BaZnAsF in P4/nmm | PET-OMAD-S (machine-learned potential) | volume: 20.8 Å³/atom
CaMgGa3 in I-4m2 | PET-OMat-S (machine-learned potential) | shear modulus (Hill average): 29.35 GPa | Young's modulus (Hill average): 73.19 GPa | elastic constant C11: 79.46 GPa | elastic constant C12: 35.27 GPa | elastic constant C13: 25.23 GPa | elastic constant C33: 104.0 GPa
Nb6InBi in Pm-3 | PBEsol+SOC | theoretical band gap: 0.00 eV
TaNi in P4/nmm | HSE06 | volume: 14.2 Å³/atom
AlP (aluminum phosphide) in P42/mnm, +3% isotropic strain within the (100) plane | LDA | theoretical band gap: 1.16 eV; vs measured: unstrained AlP (F-43m): band gap 2.42 eV (298 K)
Be4Se3O in P-43m | PBEsol | static dielectric constant: 9.8
NiRe2O8 (nickel perrhenate) in P-3m1 | r2SCAN+rVV10 | lowest optical phonon at the zone centre (negative if imaginary): -34.99 cm⁻¹
HfCuGa5 in P4/mmm | WC | formation energy: -0.22 eV/atom
ScZnAlO4 in R3m, ε_[0001] = -3.6%, uniaxial | PET-OMat-S (machine-learned potential) | mean lattice thermal conductivity at 300 K: 9.680 W/(m K) | lattice thermal conductivity across the c axis at 300 K: 12.18 W/(m K) | lattice thermal conductivity along the c axis at 300 K: 4.683 W/(m K) | mean lattice thermal conductivity at 300 K with a single isotope of each element: 9.841 W/(m K)
CaSnPbTe3 in Imm2 | PBEsol (remark: doubtful: it relaxed to a cell whose proportions differ from the given one's by over 8%) | volume: 32.2 Å³/atom
AlNbO4 (aluminum niobate) in P2/c, -2% isotropic strain within the (100) plane | r2SCAN | theoretical band gap: 3.78 eV
RbAu in Fm-3m | HSE06 | theoretical band gap: 2.77 eV
TiReSi in P-62m | r2SCAN | density of states within about 0.2 eV of the Fermi level: 0.238 states/eV per atom
NbTa2Mo3 in Amm2 | PBEsol | density of states within about 0.2 eV of the Fermi level: 0.634 states/eV per atom | shear modulus (Hill average): 86.00 GPa | Young's modulus (Hill average): 230.4 GPa | Drude plasma energy (mean over directions): 7.403 eV | resistivity times mean free path, ρλ (mean over directions): 7.183 10⁻¹⁶ Ω m² | Poisson's ratio (Hill average): 0.339
CdI2-type hafnium disulfide | GW (G0W0 from r2SCAN) | theoretical band gap: 2.18 eV; vs measured: band gap 1.9 eV
Ba2FeLi in R3m | PBEsol (remark: not the ground state) | formation energy: 0.50 eV/atom
Ga2Al2As3Sb in C2, -2% isotropic strain within the (001) plane | HISS | volume: 23.4 Å³/atom
Li3Y2ScS3Te3 in P31m | MS2 | energy of mixing from LiYSTe and LiScSTe in the P3m1 structure: 5.078 meV/atom
PtSe2 (platinum diselenide) in Fd-3m | r2SCAN | volume: 23.9 Å³/atom; vs measured: PtSe2 (P-3m1): volume 20.18 Å³/atom (diffraction)
RuFeP4 in P2/m | HSE06 | theoretical band gap: 1.13 eV
Cu2Zn3O5 in R3m, using the Cd2Zn3O5 cell parameters | MS-B86bl | theoretical band gap: 0.00 eV
La2GaSn2Ge in P-6m2 | PBEsol (remark: without LO-TO splitting) | highest zone-center phonon frequency: 198 cm-1
Bi2Sc2STe5 in R3m | rVV10 | formation energy: -0.72 eV/atom
VIr2Zn in P4/mmm | TM | theoretical band gap: 0.00 eV
Bi2SSe2 in R-3m | HSE06+D3 | density: 7.218 g/cm³ | mean distance to the nearest neighbour: 2.858 Å | lattice constant a: 4.083 Å | lattice constant c: 29.07 Å | mean distance from the Bi site to its 6 nearest neighbours: 2.902 Å
HfTiGe2O8 in I-4, at p = 4 GPa | PBEsol | static dielectric constant: 24.9
Ga4PAsSb2 in R3m | PBEsol | bulk modulus: 61 GPa
HgZn4STe4 in R3m | HSE06 | theoretical band gap: 0.70 eV
Cu2In3 in P-3m1, using the Ni2In3 cell parameters | SCAN | density of states within about 0.2 eV of the Fermi level: 0.319 states/eV per atom
Na2SrPbBr6 in R3 | PBEsol | theoretical smallest direct gap: 3.885 eV
SrNi in P63/mmc | HSE06 (remark: without LO-TO splitting) | highest zone-center phonon frequency: 236 cm-1
BaPdNiSi in R3m | HSE06 | formation energy: -0.59 eV/atom